Pt4GeSi3 [Pm], (100) biaxial strain, ε = +2.4%; LDA; N(E) within ~0.2 eV of E_F 0.285 states/eV per atom
HfTa2C3 [Cmcm]; PBE (remark: doubtful); N(E) within ~0.4 eV of E_F 0.280 states/eV per atom
ε-cobalt monosilicide, (111) biaxial strain, ε = +1.6%; PBEsol (remark: without LO-TO splitting); highest Γ-point phonon frequency 436 cm^-1 [observed: unstrained CoSi (P213): highest zone-centre phonon 420 cm⁻¹ (single crystal, infrared reflectivity)]
B3PSb2 [P3m1], (0001) biaxial strain, ε = +2%; PBEsol; calculated E_gap 0.49 eV
InGaPAs [R3m], (0001) biaxial strain, ε = -0.5%; PET-OMat-S (machine-learned potential); lowest zone-centre optic mode frequency (negative when imaginary) 53.59 cm^-1
PdAgCu2 [P4/mmm], on the lattice of AuAgCu2; PBEsol; mean nearest-neighbor separation 2.673 Å; ⟨d_NN⟩ (Pd site, 12-fold coordination) 2.718 Å
CrNiTe2 [P-3m1], [11-20] axis strained uniaxially by +3%; PBE; N(E) within ~0.2 eV of E_F 0.671 states/eV per atom; average electron speed at the Fermi level 3.833 10⁵ m/s; spin polarization near the Fermi level 31.83 %; largest atomic spin magnetic moment 2.681 μ_B; elastic strain energy 4.311 meV per atom; uniaxial stress σ (positive in tension) 2.026 GPa
ZrTa2C3 [C2/c]; MACE-MPA-0 (machine-learned potential); mean atomic volume 11.7 Å^3/atom